hcp Rh (P63/mmc); SCAN; electronic density of states near the Fermi level (within about 0.2 eV) 1.546 states/eV per atom
SnS2 (I-42d); CHGNet 0.3.0 (machine-learned potential) (remark: doubtful: it relaxed to a cell whose proportions differ from the given one's by over 8%); mean atomic volume 29 Å3/atom
CuNb (P63/mmc); GGA-PBE (remark: doubtful: it includes the strain energy of another functional's geometry); ΔHf 0.6 eV atom⁻¹
Zr4Se4Te3S, 2D form; GGA-PBEsol (remark: doubtful: the cell and its end members may not have kept one structure); mixing enthalpy ΔH_mix with respect to ZrSeTe and ZrSeS in the same 2D structure 3.416 meV per atom
CdZnS2 (P-4m2), Al substituting for Cd, 1 in 8; r²SCAN; cell length a 3.967 Å; lattice parameter c 5.667 Å; average bond length at the dopant site (4 nearest neighbors) 2.292 Å; ΔV_atom/V_atom -0.158 %
NiAs-type NiS, (10-10) facet, 11.9 Å thin film; WC (remark: doubtful: it includes the strain energy of another functional's geometry); γ_surf 0.7 J/m^2
Si2GeO6 (C222); HSE06@PBE; calculated band gap Eg 6.4 eV
NbTaY2O8 (P1); GGA-PBE; mean atomic volume 12 Å3/atom
Mo4Se5S3 (P1), neutral Se-on-S antisite defect (SeS) (site 1 of 3), 24-site supercell; PBE+D3(BJ) (remark: doubtful: it relaxed to a cell whose proportions differ from the given one's by over 8%); calculated largest spacing between adjacent energy levels near the Fermi level 0.698 eV; calculated E_gap (HOMO-LUMO) 0.698 eV
PbTh, thin (11-20)-oriented layer, roughly 9 Å in thickness, outermost Pb sites occupied by Sn; r²SCAN; electronic density of states near the Fermi level (within about 0.2 eV) 0.711 states/eV per atom
rock-salt ZnO (Fm-3m); GGA-PBEsol; cell length a 4.274 Å; density ρ 6.923 g/cm3; nearest-neighbor distance averaged over all atoms 2.137 Å; minimum interatomic distance 2.137 Å [measured: a = 4.275 Å (rocksalt, high-pressure phase, zero-pressure cell, X-ray diffraction), density = 6.91 g/cm³ (rock salt)]
SnSi3 (P3m1); GGA-PBEsol; cell length a 4.015 Å; lattice parameter c 6.671 Å; density ρ 3.618 g/cm3; nearest-neighbor distance averaged over all atoms 2.418 Å; d_min (non-H atoms only) 2.361 Å
In4Te5S (Cm), neutral H interstitial (H(i)), 30-site supercell; GGA-PBE; calculated largest spacing between adjacent energy levels near the Fermi level 0.466 eV; calculated E_gap (HOMO-LUMO) 0.000 eV
K5NaAu2O2 (I4/mmm); GGA-PBE; bulk modulus B 23 GPa
HfZr2CN2 (Imm2), (010) surface, 6.9 Å film; GGA-PBE; nearest-neighbor distance averaged over all atoms 2.245 Å; distance between the top and bottom atomic planes of the slab 4.721 Å; minimum interatomic distance 2.171 Å
TiCo, thin (110)-oriented layer, roughly 8 Å in thickness, outermost Ti sites occupied by Pt; GGA-PBE; nearest-neighbor distance averaged over all atoms 2.519 Å; thickness d from the bottommost to the topmost atom 6.419 Å; distance from a substituent to the closest unsubstituted atom of the slab 2.579 Å
WV2RuO10 (Pmn21); r2SCAN+rVV10; electronic density of states near the Fermi level (within about 0.4 eV) 0.223 states/eV per atom
GaPt (C2); GGA-PBEsol; cell length a 3.658 Å; length of lattice vector b 6.621 Å; lattice parameter c 2.780 Å; density ρ 13.06 g/cm3; nearest-neighbor distance averaged over all atoms 2.567 Å; Pt–neighbour distance averaged over the 8 closest atoms 2.622 Å
MgZn3O4 (Cm); HSE06@PBE; calculated largest spacing between adjacent energy levels near the Fermi level 2.976 eV; calculated E_gap (HOMO-LUMO) 2.976 eV [measured: MgZn3O4 (alloy, P63mc): band gap = 3.83 eV (film, optical absorption)]
SrCsBr3 (Pnma), (100) facet, 12.6 Å thin film; PET-OMAD-S (machine-learned potential); γ_surf 0.2 J/m^2
WSnO5 (Cm); GGA-PBEsol; average electron effective mass 1.65 m_e
Al2Ga3PAs4 (R3m); GGA-PBEsol; bulk modulus B 74 GPa
Fe2BaPAs (I4mm), (100) facet, 3.8 Å thin film; GGA-PBEsol (remark: doubtful); electron affinity (EA) 4.2 eV
AuCu3-type Sn3Y, (111) facet, 8.1 Å thin film; PET-OMAD-S (machine-learned potential); γ_surf 0.5 J/m^2
LuSe, thin (110)-oriented layer, thickness t ≈ 10 Å; GGA-PBEsol; cell length a 3.924 Å; length of lattice vector b 5.549 Å; nearest-neighbor distance averaged over all atoms 2.736 Å; thickness d from the bottommost to the topmost atom 8.098 Å
lonsdaleite (C) (P63/mmc), (10-11) facet, H-passivated thin film, t = 12.5 Å; PBE+D3; electron affinity (EA) 0.9 eV
AlInZnO4 (Imma), Ni replacing In (NiIn), 1/4 substitution; r2SCAN+rVV10 (remark: doubtful: it includes the strain energy of another functional's geometry); substitution energy E_sub 1.4 eV
Pd (Fm-3m), substitutional Co dopant (CoPd), 1/27 substitution; SevenNet-l3i5 (machine-learned potential); substitution energy E_sub 0.1 eV
anatase TiO2 (I41/amd), (110) surface, 5.3 Å film; HSE; calculated band gap Eg 4.5 eV [measured: bulk TiO2 (anatase, I41/amd): band gap = 3.2 eV (bulk)]
rutile SnO2 (P42/mnm); GGA-PBEsol; cell length a 4.775 Å; lattice parameter c 3.221 Å; density ρ 6.815 g/cm3; nearest-neighbor distance averaged over all atoms 2.069 Å; minimum interatomic distance 2.069 Å [measured: a = 4.737, c = 3.186 Å (rutile, low temperature), density = 6.95 g/cm³ (298 K)]
Ge3Si (P63mc), (10-10) facet, H-passivated thin film, t = 3.4 Å; HSE06@PBE; calculated band gap Eg 2.5 eV
Ni2SrGe2 (I4/mmm); GGA-PBEsol; mean atomic volume 17 Å3/atom